Formula, Space group, System, Method, Remark, Result, experiment
K2NiF4-type Ca2SiO4, I4/mmm, -, B3PW91, -, calculated direct band gap 7.239 eV, -
ZnInAlSe2S2, C2, -, PBEsol, -, formation energy per atom -0.8 eV per atom, -
Cd3SnSe4, No. 121, "uniaxially strained by +2% along [100], zero transverse strain", HSE06, without LO-TO splitting, maximum zone-center phonon frequency (no LO-TO splitting) 164 cm⁻¹, -
ordered AlAs0.5Sb0.5, No. 156, biaxially strained by +0.5% in the (0001) plane, r²SCAN+rVV10, -, "ΔE vs. the undeformed cell 0.575 meV/atom; average in-plane normal stress (+ tensile, − compressive) 0.722 GPa", -
LuSbS, I4/mmm, -, MACE-MPA-0 (machine-learned potential), -, shear modulus (VRH average) 32.43 GPa; isotropic Young's modulus in the Voigt–Reuss–Hill (VRH) scheme 83.05 GPa; elastic tensor component C11 112.9 GPa; elastic tensor component C12 58.36 GPa; elastic tensor component C13 27.60 GPa; elastic tensor component C33 116.7 GPa, -
LuAu2In2, No. 139, at the lattice parameters of LaAu2In2, HSE12, -, calculated energy gap 0.0 eV, -
Nb7Au, No. 123, at 8 GPa, PBEsol, -, softest optical mode frequency at q = 0 (negative if unstable) 100.6 cm⁻¹, -
SeOF2, No. 1, at 1 GPa, rVV10, -, V/N 16 Å^3/atom, SeOF2 (Pca21) at ambient pressure: volume = 16.44 Å³/atom (diffraction)
Ga5P2As2Sb, No. 160, -, r²SCAN, -, lattice constant a 4.011 Å; length of lattice vector c 49.23 Å; calculated density 4.954 g/cc; average distance from each atom to its closest neighbor 2.419 Å; d_min(Ga–first shell) 2.349 Å; longest Ga bond length in the first coordination shell 2.641 Å, -
HgIn2Se2Te2, No. 5, -, HSE06, -, "calculated density 6.055 g/cc; average distance from each atom to its closest neighbor 2.684 Å; lattice constant a 8.613 Å; unit cell dimension b 12.03 Å; length of lattice vector c 6.183 Å; ∠(a, c) of the conventional cell 133.8 degrees", -
Zn2CdTe3, No. 36, -, PBEsol, without LO-TO splitting, maximum zone-center phonon frequency (no LO-TO splitting) 183 cm⁻¹, -
In2PAs, I-42d, -, r²SCAN, -, electron effective mass 0.04 m₀, -
ordered In0.5Ga0.5Se, No. 156, at 0.5 GPa, HSE06+D3, -, softest optical mode frequency at q = 0 (negative if unstable) 15.14 cm⁻¹, -
GaAl3BAs5, R3m, -, PET-OMat-S (machine-learned potential), -, bulk modulus B0 71 GPa, -
Zr4TiIn, No. 123, -, r²SCAN, -, D(E) averaged from about 0.2 eV below to about 0.2 eV above EF 1.148 states/eV per atom, -
ZrRuCu2, No. 123, -, HSE06, -, calculated energy gap 0.0 eV, -